SrIrGe3 (space group I4mm), on the lattice of SrNiGe3
functional: GGA-PBEsol
DOS near EF (about ±0.2 eV): 0.321 states/eV per atom
intraband plasma frequency ωp (isotropic average): 4.264 eV
ħω_p,ab: 3.938 eV
free-carrier plasma energy in the c direction: 4.851 eV
ρ0λ averaged over transport directions: 18.59 10⁻¹⁶ Ω m²
basal-plane ρλ: 22.31 10⁻¹⁶ Ω m²

C2Hf4PSb (space group #187)
functional: GGA-PBEsol
bulk elastic modulus: 170 GPa

MgP2Si (space group #8)
functional: HSE
computed Eg^dir: 1.003 eV
observed: MgP2Si (chalcopyrite, I-42d): band gap 2.03 eV

CHf3O2 (space group #71), (001) in-plane biaxial strain of +2%, no out-of-plane cell relaxation
functional: HISS+SOC
DOS near EF (about ±0.2 eV): 0.220 states/eV per atom
strain-induced change in total energy: 17.70 meV per atom
half-trace of the in-plane stress tensor (compression negative): 11.20 GPa

SiSn (space group #186), under biaxial strain of +1% in the (0001) plane
functional: r²SCANh
cell volume per atom: 27.4 Å^3/atom

Br2GaI (space group #2), under an applied pressure of 8 GPa
functional: HSE06+D3
computed Eg^dir: 3.470 eV

NOTa (space group #12)
functional: HSE
remark: without LO-TO splitting
maximum zone-center phonon frequency (no LO-TO splitting): 979 cm^-1
observed: NOTa (P21/c): highest zone-centre phonon 835 cm⁻¹ (powder, Raman at ambient conditions)

AlLa2Si (space group #26)
functional: HSE
DOS near EF (about ±0.2 eV): 0.757 states/eV per atom

AgOSY (space group #166)
functional: GGA-PBEsol
computed Eg: 1.06 eV

HgSe2Zn (space group #122)
functional: HSE
density: 6.750 g/cm³
average distance from each atom to its closest neighbor: 2.524 Å
cell length a: 5.950 Å
c-axis lattice parameter: 11.79 Å
mean interatomic distance between selenium and its 4 nearest neighbouring atoms: 2.572 Å

AgSn4 (space group I4/mmm)
functional: vdW-DF-cx
formation energy from the elements: -0.02 eV/atom

BBr2KMg2O3 (space group #155)
functional: r²SCAN+D3(BJ)
mean clamped-ion dielectric constant: 2.298
directionally averaged long-wavelength refractive index: 1.516
double refraction (ne − no): 0.002